When ZrTa3Zn2 in Fmm2 is calculated with HISS, the average volume per atom is 17.3 Å^3/atom. We ran r²SCAN+rVV10 on Sn3O4 in P2_1/c (ε = +2% along [001], all other strain components zero) and found that its calculated VBM–CBM gap is 2.10 eV. As measured, Sn3O4 (P21/c) has a band gap of 2.61 eV (nanostructure, diffuse reflectance).